First-principles data

Q: What does HSE06 give for Cs2KMoBr6 (space group Fm-3m) (on the lattice of Cs2KMoCl6)?
A: The theoretical band-gap energy is 3.20 eV.

Q: What does HSE06 give for Sn<sub>2</sub>PbSiO<sub>8</sub> (space group Cmmm, No. 65)?
A: The theoretical band-gap energy is 1.96 eV.

Q: What does MS0 give for wurtzite ZnTe (space group P6<sub>3</sub>mc, No. 186)?
A: The theoretical band-gap energy is 1.53 eV.
In the lab, ZnTe (P63mc) shows a band gap of 2.3 eV (nanostructure, micro-photoluminescence of single nanowires at room temperature).

Task: estimate the HSE06 result for Ga<sub>4</sub>AlP<sub>4</sub>As (space group I-4m2, No. 119).
Answer: theoretical band-gap energy 2.11 eV

Task: estimate the HSE06 result for hexagonal close-packed Ti (sheared by +4.5% between the [11-20] and [1-100] axes).
Answer: theoretical band-gap energy 0.00 eV
Measurements on unstrained Ti (P63/mmc) find a band gap of 0 eV (a metal, no gap).

Task: estimate the HSE06 result for Rb<sub>4</sub>CdP<sub>2</sub> (space group R-3m, No. 166).
Answer: theoretical band-gap energy 1.24 eV

Q: What does HISS give for Ga<sub>2</sub>Sb<sub>2</sub>TeS<sub>3</sub>Se<sub>2</sub> (space group P1, No. 1)?
A: The theoretical band-gap energy is 2.29 eV.

Task: estimate the SOGGA11 result for KTe (space group Pbam, No. 55) ((001)-plane biaxial strain: -2.4%, cell clamped out of plane).
Answer: theoretical band-gap energy 0.92 eV